According to HSE06, chalcopyrite AgGaSe₂ has a theoretical Eg of 1.39 eV. When it is measured, the band gap is 1.7 eV (optical absorption edge).